Task: estimate the PBEsol result for titanium orthosilicate (P2/c, no. 13) (4 GPa).
Answer: largest O–ligand distance in the first coordination shell 1.928 angstrom and relative volume change -1.926 %

Q: What does LDA give for TaMoS4 (P-6m2, no. 187) (3 GPa)?
A: The computed bandgap is 0.0 eV.

Task: estimate the LDA result for Ge2Si3C3Sn2 (R3m, no. 160) (+1% biaxial strain parallel to (0001)).
Answer: cell volume per atom 16 A^3/atom

Task: estimate the GW (G0W0@PBEsol) result for γ-CuBr (F-43m) (started as I-4m2).
Answer: computed smallest direct gap 1.269 eV
Experiment gives CuBr (F-43m) a band gap of 2.94 eV (cubic, 293 K).

Task: estimate the BLYP result for InGaAsSb (Pmm2) (-1.5% uniaxial strain along [010]).
Answer: E_strained − E_unstrained 1.549 meV/atom and uniaxial stress (tension positive) -1.031 GPa

Task: estimate the PBE result for cubic perovskite caesium lead fluoride.
Answer: computed smallest direct gap 2.720 eV

Q: What does PBE+D3(BJ) give for wurtzite indium mononitride (P63mc, no. 186) (remark: doubtful)?
A: The VRH shear modulus G is 51.82 GPa, the Young's modulus (Voigt–Reuss–Hill average) is 136.4 GPa, the elastic constant C11 is 200.6 GPa, the elastic constant C12 is 96.66 GPa, the elastic constant C13 is 78.07 GPa and the elastic constant C33 is 206.3 GPa.
In experiments on it, the C12 is 104 GPa (298 K). In experiments on InN (P63mc), the C11 is 225 GPa (film, grazing-incidence inelastic x-ray scattering), the C13 is 108 GPa (film, grazing-incidence inelastic x-ray scattering) and the C33 is 265 GPa (film, grazing-incidence inelastic x-ray scattering).

Task: estimate the PBEsol0 result for zinc-blende AlP (F-43m).
Answer: computed bandgap 2.9 eV
Experiment gives AlP (F-43m) a band gap of 2.5 eV.

Q: What does PBEsol give for CoNiAl5 (Cm, no. 8)?
A: The density of states N(E) averaged over approximately EF ± 0.2 eV is 0.520 states/eV per atom.

Q: What does PBE give for cubic lanthanum sesquioxide (remark: doubtful)?
A: The direction-averaged hole mass mh (harmonic mean) is 1.774 m0.

Task: estimate the LDA result for InAlB2N4 (P3m1) (on the lattice of GaAlB2N4).
Answer: density of states N(E) averaged over approximately EF ± 0.2 eV 0.260 states/eV per atom

Task: estimate the PBEsol result for CoAu2AgSn4 (P2/m, no. 10).
Answer: E_form -0.1 eV atom⁻¹